DFT results

When CsAgFeF6 (Pnma) is measured, the volume is 16.27 Å³/atom (diffraction). Within r2SCAN+U, CsAgFeF6 (C2/c) is found to have a mean atomic volume of 17 Å^3/atom. Within r2SCAN+rVV10, LiHg2Br5 (Cm) is found to have a crystallographic density Dx of 5.60 g/cm³, a signed distance to the hull of all other phases (positive above) of 31 meV atom⁻¹ and a crystal binding energy relative to isolated atoms of 2.12 eV atom⁻¹. Within evGW0, Rb2SnBr5Cl (I4mm) is found to have a computed bandgap energy of 3.5 eV. (C4H6N2)Br2 (C2/m) was studied in r2SCAN+D4, where its crystallographic density Dx equals 2.38 g/cm³ and its signed distance to the hull of all other phases (positive above) equals 247 meV atom⁻¹. Within r2SCAN+rVV10, SnTa2O6 (C2/c) (gap: G0W0, wavelength: 589, thickness: 500) is found to have a computed Kane parameter Ep for the transition across the lowest direct bandgap of 0.00 eV. Within r²SCAN, YHf4TaGa4 (P4/m) is found to have a net magnetic moment μ of 0.0 μB per atom. Within r2SCAN+rVV10, MgVO2 (P-3m1) is found to have a net magnetic moment μ of 0.0 μB per atom. Li2Pd2Sn (R-3m) was studied in r²SCAN, where its computed bandgap energy equals 0.0 eV. Within r²SCAN, KMgSb (P4/nmm) is found to have a crystallographic density Dx of 3.21 g/cm³ and a crystal binding energy relative to isolated atoms of 2.45 eV atom⁻¹. BaPtSi (P213) was studied in r2SCAN+rVV10, where its shear modulus μ equals 32 GPa and its Young's modulus (Y) equals 85 GPa. Within r2SCAN+rVV10, Cs4Ag2F13 (C2/m) is found to have a ΔEf of -1.9 eV atom⁻¹. CsCuFeF6 (P21) was studied in r2SCAN+rVV10, where its mean atomic volume equals 15 Å^3/atom. PtRh2O4 (P-3m1) was studied in r²SCAN, where its mean atomic volume equals 12 Å^3/atom. Within r²SCAN, ZnSnF6 (R-3) is found to have a net magnetic moment μ of 0.0 μB per atom. In experiments on RbCl (Fm-3m), the volume is 35.63 Å³/atom (diffraction). rock-salt RbCl (Fm-3m) was studied in r2SCAN+rVV10, where its mean atomic volume equals 35 Å^3/atom. CsOH·6H2O (Pmm2) was studied in r2SCAN+rVV10, where its mean atomic volume equals 8 Å^3/atom. As measured, Sr2CrReO6 (I4/m) has a saturation moment per atom of 0.086 μB (double perovskite, 4.2 K, at 5 T, 76.7% B-site order). Sr2CrReO6 double perovskite (I4/m) was studied in r2SCAN+rVV10, where its largest atom-resolved magnetic moment equals 2.18 μB, its saturation magnetisation μ_0M_s equals 0.10 T and its abs((N_↑ − N_↓)/(N_↑ + N_↓)) at EF equals 100 %. Within r²SCAN, RbSbOF4 (Imma) is found to have a mean atomic volume of 17 Å^3/atom. CsLuCd3Te5 (R3m) was studied in r²SCAN, where its mean atomic volume equals 37 Å^3/atom. Within r²SCAN, Ni3Pt3GeSi2 (P-62m) is found to have a mean atomic volume of 13 Å^3/atom. Ba3In2O5Cl2 (I4/mmm) was studied in r2SCAN+rVV10, where its crystallographic density Dx equals 5.88 g/cm³, its signed distance to the hull of all other phases (positive above) equals -8 meV atom⁻¹ and its crystal binding energy relative to isolated atoms equals 5.00 eV atom⁻¹. Os6GaB3 (P-6m2) was studied in r²SCAN, where its bulk modulus equals 345 GPa. Within PBE, Na4SiSe2S2 (P21212) is found to have a computed bandgap energy of 2.4 eV. Within PBEsol+DMFT at 600 K with a fixed double counting, Co2ZrAl (Fm-3m) (double counting: fixed, kelvin: 600) is found to have a smaller of the magnetic-ion shares of the valence and conduction band edge states in DMFT, taken as 0 when no gap exists or a wide band sets it of 0.0 %. Within G0W0@r2SCAN, before the exciton, ScHBr2 (P63/mmc) is found to have a computed QP gap Eg (G₀W₀, no e–h interaction) of 4.34 eV. Within HSE06, Ba4FeO5 (Pmmm) is found to have a computed bandgap energy of 1.5 eV. Li3Y2P3 (R-3m) (start: HSE06) was studied in G0W0@HSE06, where its lowest direct QP gap from one-shot GW starting from HSE06 equals 1.70 eV and its minimum direct gap minus fundamental gap (G0W0 on HSE06) equals 1.07 eV. Within HSE06, UZrN2 (R-3m) is found to have a ΔEf of -1.8 eV atom⁻¹. Within r2SCAN+rVV10, KAu3Tl2As2 (R-3m) is found to have a crystallographic density Dx of 9.61 g/cm³ and a crystal binding energy relative to isolated atoms of 3.11 eV atom⁻¹. Pb2BrF3 (Pmn21) was studied in optB86b-vdW, where its mean atomic volume equals 20 Å^3/atom. Within r2SCAN+D4, C4H10O3Se3 (P1) is found to have a ΔEf of -0.3 eV atom⁻¹. In the lab, ZrCl4 (Pa-3) shows a volume of 27.48 Å³/atom (diffraction). Within PBE, ZrCl4 (P2/c) is found to have a mean atomic volume of 36 Å^3/atom.